Simulation summary

Calculations on Ti2RuCoSb2 in R3m with DFT-r2SCAN yield a N(E) within ~0.2 eV of E_F of 0.853 states/eV per atom.
With TM, we obtain for Au5Zn in P-62m (under uniaxial strain of -1.5% in the [0001] direction, other dimensions fixed) a N(E) within ~0.2 eV of E_F of 0.276 states/eV per atom.
With DFT (LDA), we obtain for Sr2Au2InGa5 in C2 (at the lattice parameters of Sr2Zn2InGa5) a N(E) within ~0.2 eV of E_F of 0.379 states/eV per atom.
With DFT-HSE06, we obtain for U2BiN2 in I4/mmm ((001) biaxial strain, ε = +0.8%) a N(E) within ~0.2 eV of E_F of 0.481 states/eV per atom, a spin polarization near the Fermi level of 55.01 % and a largest local spin magnetic moment μ_spin of 1.406 μB.
Calculations on Fe2InN in P6_3/mmc with v2-sregTM yield a N(E) within ~0.2 eV of E_F of 0.319 states/eV per atom, a spin polarization near the Fermi level of -13.01 % and a largest local spin magnetic moment μ_spin of 0.888 μB.
Calculations on Rh4PtSi2 in R-3m with DFT-HSE06 yield a N(E) within ~0.2 eV of E_F of 0.382 states/eV per atom, a Voigt–Reuss–Hill shear modulus of 45.03 GPa, a Young's modulus (Voigt–Reuss–Hill average) of 126.6 GPa, a C11 of 311.0 GPa, a C12 of 267.3 GPa and a C13 of 182.8 GPa.
With DFT-PBEsol, we obtain for rock-salt InP in Fm-3m (-1.5% biaxial strain in the (001) plane, other dimensions held) a N(E) within ~0.2 eV of E_F of 0.503 states/eV per atom, a mean Fermi velocity ⟨v_F⟩ of 7.661 10⁵ m/s, an energy difference ΔE with respect to the unstrained lattice of 6.433 meV/atom and an avg. in-plane stress (+ = tension) of -3.424 GPa.
With optB88-vdW, we obtain for GeSe in P6_3/mmc ((10-10) biaxial strain, ε_∥ = +2.4%, ε_⊥ = 0) a N(E) within ~0.2 eV of E_F of 0.158 states/eV per atom and a mean Fermi velocity ⟨v_F⟩ of 3.911 10⁵ m/s.
With AM05, we obtain for Sc4SiGeTe2 in P2/m a N(E) within ~0.2 eV of E_F of 0.200 states/eV per atom.
Calculations on Ru2B3 in P6_3/mmc (under +1.12% shear between [11-20] and [0001]) with DFT-PBEsol yield a N(E) within ~0.2 eV of E_F of 0.200 states/eV per atom, an energy difference ΔE with respect to the unstrained lattice of 0.762 meV/atom and a shearing stress of 2.359 GPa.
Calculations on Mo3Mg in Pm-3n with DFT-r2SCAN yield a N(E) within ~0.2 eV of E_F of 0.772 states/eV per atom, a Voigt–Reuss–Hill shear modulus of 82.58 GPa, a Young's modulus (Voigt–Reuss–Hill average) of 217.7 GPa, a C11 of 366.0 GPa, a C12 of 116.1 GPa and a C44 of 62.21 GPa.
Calculations on Cr3Si-type V3Pt (under uniaxial strain of -3% in the [111] direction, other dimensions fixed) with MS1 yield a N(E) within ~0.2 eV of E_F of 1.263 states/eV per atom.
Calculations on Ni ((110) biaxial strain, ε = +1.5%) with PBEsol+SOC yield a N(E) within ~0.2 eV of E_F of 1.707 states/eV per atom, a largest local spin magnetic moment μ_spin of 0.618 μB and a maximum on-site orbital magnetic moment (absolute value) of 0.046 μB. Experimentally, unstrained Ni (Fm-3m) has an ordered moment of 0.6 μB (for Ni, reduced to saturation at 0 K).
With DFT (LDA), we obtain for NbSn2S3Se3 in R3 (at 6 gigapascals) (remark: doubtful: the average over energy may be far from the value at the Fermi level itself, and can even change the other way) a N(E) within ~0.2 eV of E_F of 0.242 states/eV per atom.
Calculations on NbMoCr2N2 in P4mm ((001) biaxial strain, ε = -0.5%) with DFT-r2SCAN yield a N(E) within ~0.2 eV of E_F of 0.379 states/eV per atom, an energy difference ΔE with respect to the unstrained lattice of 1.402 meV/atom and an avg. in-plane stress (+ = tension) of -3.935 GPa.
Calculations on Ir8Co in I4/mmm with PBEsol+SOC yield a N(E) within ~0.2 eV of E_F of 1.032 states/eV per atom.